| formula | space group | system | expt. | functional | remark | result |
|---|---|---|---|---|---|---|
| Al3Ti4 | P6/mmm, No. 191 | - | - | DFT-LDA | - | bulk modulus 131 GPa |
| Sn2Ca2GeP | P4mm, No. 99 | - | - | r2SCAN meta-GGA | - | energy of formation -0.59 eV per atom |
| Al4IrCuTa4 | Amm2, No. 38 | - | - | DFT-LDA | - | density of states within about 0.2 eV of the Fermi level 0.510 states/eV per atom |
| PbZn3Te4 | R3m | - | - | DFT-LDA | without LO-TO splitting | top optical phonon 196 cm⁻¹ |
| Ga2STe2 | I41md, No. 109 | - | - | DD-PBE0 | - | calculated smallest direct gap 1.931 eV |
| Al2GaScN4 | Pmm2, No. 25 | -1% isotropic strain within the (001) plane | - | PET-OMAD-S (machine-learned potential) | - | volume 11.5 Å³ per atom |
| Sn2Ir2Zn | P-3m1, No. 164 | - | - | DFT (PBEsol) | - | density of states within about 0.2 eV of the Fermi level 0.419 states/eV per atom; shear modulus (Hill average) 55.86 GPa; Young's modulus (Hill average) 150.0 GPa; elastic constant C11 217.6 GPa; elastic constant C12 129.0 GPa; elastic constant C13 116.4 GPa |
| Zr3YN4 | Cmmm, No. 65 | - | - | HSE06 hybrid DFT | - | density of states within about 0.2 eV of the Fermi level 0.250 states/eV per atom |
| A15 AuTa3 | - | +0.5% isotropic strain within the (001) plane | - | DFT (PBEsol) | without LO-TO splitting | top optical phonon 206 cm⁻¹ |
| MgCaC3 | Pmn21, No. 31 | - | - | optB88-vdW | - | calculated smallest direct gap 1.842 eV |
| BeAg2SiS4 | I-4 | - | - | PET-OMAD-S (machine-learned potential) | without LO-TO splitting | top optical phonon 521 cm⁻¹ |
| Cu4RhPtMg2 | I4/mmm, No. 139 | - | - | HSEsol | without LO-TO splitting | top optical phonon 333 cm⁻¹ |
| Nb2Ta3TiC3 | P3m1, No. 156 | - | - | PET-OMat-S (machine-learned potential) | without LO-TO splitting | top optical phonon 626 cm⁻¹ |
| Ga4BSb5 | R3m | - | - | DFT (PBEsol) | - | volume 26.3 Å³ per atom |
| Ga4Re3MnSi4 | I4mm, No. 107 | +1.5% [110] uniaxial strain | - | r2SCAN meta-GGA | - | lowest optical phonon at the zone centre (negative if imaginary) 104.2 cm⁻¹ |
| hexagonal tungsten disilicide | - | -1% [1-100] uniaxial strain | WSi2 (I4/mmm): highest zone-centre phonon 450 cm⁻¹ (film, Raman scattering) | r2SCAN meta-GGA | without LO-TO splitting | top optical phonon 425 cm⁻¹ |
| GeSb2Se2Te2 | R-3m, No. 166 | +2% isotropic strain within the (10-10) plane | - | DFT (PBEsol) | - | density of states within about 0.2 eV of the Fermi level 0.160 states/eV per atom; energy relative to the unstrained cell 6.066 meV/atom; mean in-plane stress, positive in tension 1.740 GPa |
| Pb4SrBaTe6 | C2/m, No. 12 | -1.2% [010] uniaxial strain | - | HSE06 hybrid DFT | - | calculated band gap 1.83 eV |
| Co2BaSb2 | I4/mmm, No. 139 | - | - | PET-OMat-S (machine-learned potential) | - | shear modulus (Hill average) 23.05 GPa; Young's modulus (Hill average) 59.52 GPa; elastic constant C11 107.5 GPa; elastic constant C12 29.74 GPa; elastic constant C13 41.63 GPa; elastic constant C33 41.38 GPa |
| Cd2Ba4Sb3P | Cm, No. 8 | - | - | r2SCAN meta-GGA | - | volume 36.5 Å³ per atom |
| ZrTaS3Te | P3m1, No. 156 | - | - | rVV10 | - | elastic constant C44 5.91 GPa; Poisson's ratio (Hill average) 0.309 |
| RhPtYLa | Amm2, No. 38 | - | - | AM05 | - | density of states within about 0.2 eV of the Fermi level 0.529 states/eV per atom; mean Fermi velocity 4.926 10⁵ m/s |
| barium hexafluoropalladate | Fm-3m, No. 225 | - | - | HSE06 hybrid DFT | - | volume 22.2 Å³ per atom |
| Nb3TaN4 | Cm, No. 8 | - | - | DFT (PBEsol) | - | highest zone-centre vibration of the computed cell 610.4 cm⁻¹ |